Computed values

Q: What does HSEsol give for La2SnTe3 (space group P21/m)?
A: The total magnetic moment per atom is 0.0 μB/atom.

Task: estimate the r2SCAN result for Bi2B3O6(PO4) (space group P1).
Answer: formation energy from the elements -2.2 eV per atom

Q: What does r2SCAN+U give for FeZrF6 (space group P-1)?
A: The calculated direct band gap is 3.08 eV.

Task: estimate the r2SCAN result for Cr2TiO5 (space group C2/c).
Answer: maximum magnetic moment on an individual atom 2.31 μB, saturation magnetic polarisation Js 0.00 T and energy change from FM to the most stable non-FM ordering -36 meV per magnetic atom

Q: What does rev-vdW-DF2 give for Ag2PtBr6 (space group R-3)?
A: The theoretical density is 6.24 g/cm^3 and the E_compound − E_competing phases is -41 meV per atom.

When NiCo2S4 (Fd-3m) is measured, the band gap is 0 eV (spinel, metallic, no gap).
Q: What does PBEsol+DMFT at 600 K with a fixed double counting, paramagnetic give for nickel cobalt sulfide (NiCo2S4) (space group Fd-3m)?
A: The Eg (DMFT, paramagnetic) is 0.0 eV, the DMFT mass enhancement 1/Z is 1.3, the DMFT Sommerfeld coefficient Cel/T per formula unit is 10.1 mJ/(mol K²), the largest equal-time local moment along one axis in DMFT is 1.35 μB and the largest long-lived local moment along one axis in paramagnetic DMFT is 0.1 μB.

Q: What does PBEsol+DMFT at 600 K with no U on the anions, paramagnetic give for CsCu3CdF12 (space group R-3m) (double counting: following, kelvin: 600)?
A: The Eg (DMFT, paramagnetic) is 0.0 eV, the DMFT mass enhancement 1/Z is 1.6, the DMFT Sommerfeld coefficient Cel/T per formula unit is 28.1 mJ/(mol K²), the largest long-lived local moment along one axis in paramagnetic DMFT is 0.4 μB and the largest equal-time local moment along one axis in DMFT is 1.02 μB.

Q: What does r2SCAN give for Cu2SeO4 (space group I-42d) (no spin)?
A: The mean atomic volume is 20 Å³/atom.

Q: What does r2SCAN+U give for HeCoF3 (space group I4_1/amd)?
A: The maximum magnetic moment on an individual atom is 3.15 μB, the saturation magnetic polarisation Js is 0.00 T and the energy change from FM to the most stable non-FM ordering is -103 meV per magnetic atom.

Task: estimate the an independent-particle absorption spectrum (r2SCAN+U, shifted to HSE06's gap) result for NaTi2O4 (space group P1) (gap: HSE06, wavelength: 589, thickness: 500).
Answer: calculated absorption onset relative to the band gap 0.12 eV, n at 589 nm 1.94 and birefringence at 589 nm 0.252

Task: estimate the r2SCAN+rVV10 result for CsAg2I2Cl (space group P4/mmm).
Answer: calculated direct band gap 2.71 eV

Q: What does r2SCAN+rVV10 give for PbThF6 (space group P-6m2)?
A: The mean atomic volume is 14 Å³/atom.

Task: estimate the r2SCAN result for Ir2SiB (space group Pnma).
Answer: mean atomic volume 12 Å³/atom

Q: What does r2SCANh give for SrLu2Al2O7 (space group I4/mmm)?
A: The formation energy from the elements is -3.5 eV per atom.

Q: What does r2SCAN+rVV10 give for Sr4Bi2O (space group I4mm)?
A: The theoretical density is 5.96 g/cm^3, the E_compound − E_competing phases is -72 meV per atom and the atomisation energy per atom is 3.98 eV per atom.

Task: estimate the r2SCAN result for La2Pd6Cu11 (space group R-3m).
Answer: total magnetic moment per atom 0.0 μB/atom

Task: estimate the r2SCAN+U result for Cs2MgMnF6 (space group P-6m2).
Answer: maximum magnetic moment on an individual atom 4.28 μB, saturation magnetic polarisation Js 0.00 T and energy change from FM to the most stable non-FM ordering -2 meV per magnetic atom

Task: estimate the r2SCAN result for Li2PbMgO4 (space group I-4m2).
Answer: mean atomic volume 10 Å³/atom

Task: estimate the PBE result for ScFe2Si2 (space group Pbcm).
Answer: formation energy from the elements -0.7 eV per atom

Task: estimate the HSE06 result for hexagonal cesium tetrafluoroaluminate.
Answer: total magnetic moment per atom 0.0 μB/atom

Q: What does r2SCAN give for barium bismuthate (BaBiO3) (space group Pm-3m)?
A: The calculated band gap Eg is 0.0 eV.

Measurements on NaMnO2 (C2/m) find an ordered moment of 2.92 μB (for Mn).
Q: What does r2SCAN give for NaMnO2 (space group I41/a)?
A: The maximum magnetic moment on an individual atom is 3.24 μB, the saturation magnetic polarisation Js is 0.00 T and the energy change from FM to the most stable non-FM ordering is -20 meV per magnetic atom.

Q: What does r2SCAN give for LiNbO2 (space group R-3m)?
A: The formation energy from the elements is -2.6 eV per atom.

Q: What does HSE06 give for lithium tetrafluoroberyllate (Li2BeF4) (space group Pnma)?
A: The calculated band gap Eg is 11.0 eV.

In the lab, AgI (P6mm) shows a volume of 34.45 Å³/atom (diffraction).
Q: What does HSEsol give for NaCl-type silver(I) iodide?
A: The mean atomic volume is 27 Å³/atom.

Q: What does r2SCAN give for Ba2HgMoO6 (space group R-3)?
A: The mean atomic volume is 15 Å³/atom.

Task: estimate the HSE06 result for BaLaF5 (space group C2/c).
Answer: calculated band gap Eg 9.3 eV

Q: What does r2SCAN give for HfNiAl (space group P-62m)?
A: The bulk modulus B is 158 GPa.

Task: estimate the HSE06 result for RbNi3O4 (space group P4/mmm).
Answer: calculated direct band gap 2.24 eV

Q: What does r2SCAN give for α-sodium metaaluminate?
A: The mean atomic volume is 9 Å³/atom.

Task: estimate the PBE result for ScPd2Ga (space group Fm-3m).
Answer: formation energy from the elements -0.9 eV per atom

Q: What does HSE06 give for AgYTe2 (space group P-42_1m)?
A: The calculated direct band gap is 1.49 eV.